compound & space group & system & theory & result & experiment \\
\hline
PtGe2 & Fm-3m & - & rMS-RPBEl & atomic volume 18.1 Å³ per atom & PtGe2 (Pnnm): volume 17.39 Å³/atom (diffraction) \\
InGaPSb & R3m, no. 160 & on the lattice of InGaAsSb & r2SCAN & lowest zone-center optical phonon frequency (negative if imaginary) 34.65 1/cm & - \\